With SevenNet-l3i5 (machine-learned potential), we obtain for A-type Y2O3 (P-3m1) a volume of 13.9 Å³ per atom. In experiments on Y2O3 (Ia-3), the volume is 14.87 Å³/atom (diffraction).
With DFT-PBEsol, we obtain for a rhombohedral ZrNb₃C₃(11-20) slab (R3m) (6.3 Å thick layer) a calculated bandgap energy of 0.00 eV.
Calculations on niobium at the zirconium position (site 2 of 2) in rhombohedral ZrMoN₂ (R-3) (1 out of 12) with DFT-HSE06 yield a density of states within about 0.4 eV of the Fermi energy of 0.229 states/eV per atom.
Calculations on a monoclinic ordered LiTe₀.₅S₁.₅(0 0 1) slab (P2₁/c) (3.8 Å thick layer) with rMS-RPBEl (remark: doubtful: it includes the strain energy of another functional's geometry) yield an E_surf of 0.05 J/m².
Calculations on Cl substituting for Se in In2TeSe (R-3m) (1 in 7) with HSEsol yield a density of states within about 0.4 eV of the Fermi energy of 0.410 states/eV per atom.
Calculations on rhombohedral La₃Ir₈In (R3m) with DFT-r2SCAN yield a cell length a of 5.407 angstrom and a cell length c of 26.51 angstrom.
With MS-B86bl, we obtain for the neutral tantalum vacancy (site 2 of 4) in trigonal Ta₄V₂C₃ (P3m1) (simulation box of 36 atoms) a density of states within about 0.4 eV of the Fermi energy of 0.500 states/eV per atom.
Calculations on a neutral Sb vacancy in Ga4P3Sb (I-42m) (32-atom cell, from the pure elements) with MS0 (remark: doubtful: it includes the strain energy of another functional's geometry) yield a formation enthalpy of 3.23 eV.
With TASK, we obtain for a monoclinic NaPSe₃(1 1 0) slab (C2/m) (12.0 Å thick layer) an ionisation energy of 5.81 eV.
With MEAM (force field), we obtain for an orthorhombic VNi₃(1 0 0) slab (Pmmn) (8.1 Å thick layer) an E_surf of 1.99 J/m².
With DFT-r2SCAN, we obtain for Y2FePt3Ge4 (P-4m2) a density of states within about 0.4 eV of the Fermi energy of 0.445 states/eV per atom.
Calculations on selenium at the phosphorus position (next to 3 Nb and 3 Ti) in trigonal TiNb₃C₂P₂ (P3m1) (1 out of 8) with BEEF-vdW (remark: doubtful: it includes the strain energy of another functional's geometry) yield a ΔE_sub of 0.42 eV.
Calculations on the (101) surface of Nb2Pt (I4/mcm) (12.0 Å film) with DFT-r2SCAN yield a calculated bandgap energy of 0.00 eV. Experiment gives bulk Nb2Pt (P42/mnm) a band gap of 0 eV (a metal, no gap).
Calculations on rhombohedral MgCd₂Zn₂Se₅ (R3m) with MACE-MPA-0 (machine-learned potential) yield a formation enthalpy of -0.78 eV/atom.
Calculations on orthorhombic ordered PtGe₀.₅Sn₀.₅ (Pmmn) with r²SCAN+rVV10 (remark: doubtful: it includes the strain energy of another functional's geometry) yield a formation enthalpy of -0.54 eV/atom.
With DFT-PBEsol, we obtain for As substituting for N in MgCN2 (R-3m) (1 in 32) a ΔE_sub of 4.38 eV.
With DFT-r2SCAN, we obtain for scandium at the tungsten position (5-fold site) in triclinic La₂W₂O₉ (1 out of 4) a total magnetization of the cell of 3 Bohr magnetons and a largest local spin magnetic moment μ_spin of 0.751 Bohr magnetons.
With DFT-r2SCAN, we obtain for a tetragonal RhPt₂(0 0 1) slab (I4₁/amd) (5.8 Å thick layer) a density of states within about 0.2 eV of the Fermi energy of 1.861 states/eV per atom.
With DFT-HSE06, we obtain for a neutral O interstitial in La3SbO7 (Cmcm) (44-atom cell, from the pure elements) a formation enthalpy of 1.14 eV.
With DFT-PBEsol, we obtain for orthorhombic ordered CdSe₀.₂₅Te₀.₇₅ (Amm2) a formation enthalpy of -0.41 eV/atom.
With DFT-r2SCAN, we obtain for a rhombohedral LuBiO₃(11-20) slab (R3c) (5.9 Å thick layer) a calculated bandgap energy of 3.59 eV.
With DFT-r2SCAN, we obtain for a tetragonal Y₂NiAl₄Si₂(1 0 1) slab (I4/mmm) (8.0 Å thick layer) an average nearest-neighbor distance ⟨dNN⟩ of 2.572 angstrom, an extent of the slab's atomic coordinates along the surface normal of 7.211 angstrom and a minimum atomic pair distance r_min of 2.382 angstrom.
Calculations on orthorhombic cadmium metastannate (Pnma) with DFT-HSE06 yield a cell length a of 5.585 angstrom, a lattice constant b of 7.902 angstrom and a cell length c of 5.469 angstrom. In the lab, it shows a = 5.575, b = 7.871, c = 5.459 Å (powder, on the paper's own axes).
With TM, we obtain for neutral interstitial boron in hexagonal Ta₂NbN₃ (P6₃/mmc) (simulation box of 48 atoms) a density of states within about 0.4 eV of the Fermi energy of 0.302 states/eV per atom.
With r²SCAN+rVV10, we obtain for a cubic TaMn(1 1 0) slab (Pm-3m) (10.7 Å thick layer) a work function Φ of 4.84 eV.
Calculations on a tetragonal V₅Cr₄Zn(1 1 0) slab (P4/mmm) (4.1 Å thick layer) with DFT-r2SCAN yield an E_surf of 2.84 J/m².
With DFT-PBEsol, we obtain for potassium at the lanthanum position (site 1 of 2) in monoclinic La₆Sb₅Se (C2/m) (1 out of 18) a ΔE_sub of 2.40 eV.
Calculations on orthorhombic TcF₂Cl₂ (Cmmm) with r²SCAN-L yield a density of states within about 0.4 eV of the Fermi energy of 0.905 states/eV per atom.
Calculations on a monoclinic Fe₁₃Si₂(0 0 1) slab (C2/m) (14.0 Å thick layer) with WC (remark: doubtful: it includes the strain energy of another functional's geometry) yield an E_surf of 3.26 J/m².
Calculations on Li substituting for Mg in Ca2MgS3 (P-3m1) (1 in 4) with DD-r²SCANH yield a calculated energy separation between the highest filled and lowest empty states of 0.000 eV.
With MS0, we obtain for a monoclinic Ag₂CdSiSSe₃(0 1 0) slab (Cm) (12.2 Å thick layer) an ionisation energy of 5.83 eV.
Calculations on monoclinic Zr₃TiNi₄In₂Sb₂ (C2) with DFT-HSE06 yield a calculated bandgap energy of 0.56 eV.